DFT results

* CaMgAuSi2 (I-4m2), on the lattice of SrMgAuSi2: DFT-r2SCAN calculated bandgap 0.00 eV
* V$_{2}$MgS$_{4}$ (Imm2), at a pressure of 4 GPa: PBEsol+SOC calculated bandgap 0.20 eV
* VK$_{2}$Cl$_{3}$F (Immm), ferromagnetic (001) sheets with alternating magnetization: HSE12s calculated bandgap 4.19 eV
* MnRh2Al (P4/mmm): DFT-PBEsol calculated bandgap 0.00 eV
* C$_{4}$Cl$_{4}$S$_{3}$ (P$\bar{1}$), +1.5% (001) biaxial strain: PBE0 calculated bandgap 3.95 eV
* AuCd-type PtNb: DFT-HSE06 calculated bandgap 0.00 eV; vs experiment: PtNb (phase not stated): band gap 0 eV (a metal, no gap)
* magnesium phosphide (C2/m), -2.4% (001) biaxial strain: DFT-HSE06 calculated bandgap 2.01 eV; vs experiment: unstrained Mg3P2 (Ia-3): band gap 1.6 eV (approximate value)
* NbHfS$_{4}$ (P$\bar{3}$m1), +0.8% uniaxial strain parallel to [1$\bar{1}$00]: HISS calculated bandgap 0.00 eV
* Al$_{2}$InScCu$_{4}$S$_{4}$Se$_{4}$ (C2), +2% (100) biaxial strain: DFT (LDA) calculated bandgap 0.91 eV
* CuRuW (I4mm): r2SCAN+rVV10 calculated bandgap 0.00 eV
* 21H-SiC (P3m1), +2% biaxial strain in the (0001) plane, other dimensions held: DD-r2SCANH calculated bandgap 2.74 eV; vs experiment: unstrained SiC (4H, P63mc): band gap 3.2 eV (scanning tunnelling spectroscopy)
* 3R-Lu$_{2}$CCl$_{2}$, +1% uniaxial strain parallel to [1$\bar{1}$00]: TASK calculated bandgap 1.67 eV
* lithium pertechnetate (Cmcm), keeping the LiMnO$_{4}$ lattice: r2SCANh calculated bandgap 4.25 eV
* V$_{3}$Si$_{5}$C$_{8}$ (P3m1), keeping the Ta$_{3}$Si$_{5}$C$_{8}$ lattice: DFT-PBEsol calculated bandgap 0.00 eV
* Ru$_{3}$Hf$_{5}$ (P4/mmm), keeping the Ti$_{5}$Ru$_{3}$ lattice: DFT-r2SCAN calculated bandgap 0.00 eV
* rhombohedral BaBiO3 (R-3), +3.6% shear strain between [0001] and [11-20]: DFT-HSE06 (remark: doubtful: the cells may differ in a second way, such as a distortion that only some of them made, so their differences needn't come from the stated change) calculated bandgap 0.91 eV
* YGeSi (Cmcm): HISS calculated bandgap 0.00 eV
* AlGa$_{4}$CuTe$_{8}$ (P$\bar{4}$2m), -1.5% uniaxial strain parallel to [001]: DFT-HSE06 calculated bandgap 1.07 eV
* Al$_{2}$Zn$_{2}$MgCa (P$\bar{3}$m1): HSEsol calculated bandgap 0.00 eV
* ScBi (Pm-3m): DFT-r2SCAN calculated bandgap 0.00 eV
* Cd$_{6}$OTe$_{5}$ (P3m1): DFT-HSE06 calculated bandgap 0.84 eV
* In$_{2}$Cu$_{2}$NiRhZr$_{2}$ (P$\bar{4}$m2): HISS calculated bandgap 0.00 eV
* C$_{13}$H$_{10}$N$_{4}$O$_{5}$ (C2), -1.5% (010) biaxial strain: rev-vdW-DF2 calculated bandgap 1.88 eV
* LaVO3 (Imma): DFT-HSE06 (remark: doubtful) calculated bandgap 2.28 eV; vs experiment: LaVO3 (Pnma): band gap 1.1 eV (optical spectroscopy)
* PbCd2STe2 (Imm2), +1.5% biaxial strain in the (001) plane: DFT-HSE06 calculated bandgap 1.62 eV
* CdAg$_{3}$KC$_{6}$N$_{6}$ (P312), under biaxial strain of +1.5% in the (0001) plane, other dimensions fixed: PBE0 calculated bandgap 4.42 eV
* Cu$_{2}$AgNi (P2/m), under biaxial strain of +2% in the (100) plane, other dimensions fixed: HSE12s calculated bandgap 0.00 eV
* Re$_{2}$Ba$_{6}$N$_{6}$O (R$\bar{3}$), +1.6% (0001) biaxial strain: DFT-HSE06 calculated bandgap 0.00 eV
* SbS$_{2}$ (Pa$\bar{3}$): HSE06+D3(BJ) calculated bandgap 0.00 eV
* Hf6C (P-31m): HSE12s calculated bandgap 0.00 eV
* HfZrTi2V2Ru2 (P-4m2): HSEsol calculated bandgap 0.00 eV
* ScAl2GaN4 (Cmmm): DD-r2SCANH calculated bandgap 3.72 eV